MgTiS3 (R-3)
functional: DFT-PBEsol
remark: without LO-TO splitting
highest zone-center phonon frequency: 355 cm-1

hexagonal close-packed Mg
functional: DFT-PBEsol
remark: without LO-TO splitting
highest zone-center phonon frequency: 260 cm-1
measured: highest zone-centre phonon = 7.23 THz, or 241 cm⁻¹ (hcp, 290 K, Γ3+ mode, from force-constant fit to measured phonon data)

IrSi3Zr (I4mm, #107)
functional: PET-OMAD-S (machine-learned potential)
remark: without LO-TO splitting
highest zone-center phonon frequency: 480 cm-1

BeO (P42/mnm)
functional: DFT-PBEsol
remark: without LO-TO splitting
highest zone-center phonon frequency: 975 cm-1
measured: BeO (bromellite, P63mc): highest zone-centre phonon = 1097 cm⁻¹ (Raman)

Cu3Au-type Cu3Pd, +1.6% biaxial strain in the (001) plane
functional: DFT-r2SCAN
remark: without LO-TO splitting
highest zone-center phonon frequency: 242 cm-1

ordered Sc0.5In0.5N (P-4m2, #115)
functional: PET-OMAD-S (machine-learned potential)
remark: without LO-TO splitting
highest zone-center phonon frequency: 586 cm-1

cubic SbTi3
functional: DFT-PBEsol
remark: without LO-TO splitting
highest zone-center phonon frequency: 306 cm-1

AgCu2Pt (I-4m2, #119)
functional: DFT-PBEsol
remark: without LO-TO splitting
highest zone-center phonon frequency: 218 cm-1

rock-salt SSr (Fm-3m, #225), +3% biaxial strain in the (111) plane
functional: DFT-PBEsol
remark: without LO-TO splitting
highest zone-center phonon frequency: 172 cm-1
measured: unstrained SSr (NaCl type, Fm-3m): zone-centre TO phonon = 194 cm⁻¹

B2NP (P3m1, #156)
functional: GFN1-xTB (tight binding)
remark: without LO-TO splitting
highest zone-center phonon frequency: 938 cm-1

Hf2TaWN2 (P4mm)
functional: DFT-PBEsol
remark: without LO-TO splitting
highest zone-center phonon frequency: 529 cm-1

B2C2La (P4/mbm, #127)
functional: DFT-PBEsol
remark: without LO-TO splitting
highest zone-center phonon frequency: 1302 cm-1

Al3Ta (P4/mmm, #123)
functional: PET-OMAD-S (machine-learned potential)
remark: without LO-TO splitting
highest zone-center phonon frequency: 324 cm-1

AlBNP (P3m1)
functional: DFT-PBEsol
remark: without LO-TO splitting
highest zone-center phonon frequency: 856 cm-1

calcite-type CCdO3, at 3 GPa
functional: DFT-PBEsol
remark: without LO-TO splitting
highest zone-center phonon frequency: 1407 cm-1
measured: CCdO3 (R-3c) at ambient pressure: highest zone-centre phonon = 1393 cm⁻¹ (powder, Raman at ambient conditions)

AlTa (P-3m1, #164)
functional: SevenNet-l3i5 (machine-learned potential)
remark: without LO-TO splitting
highest zone-center phonon frequency: 394 cm-1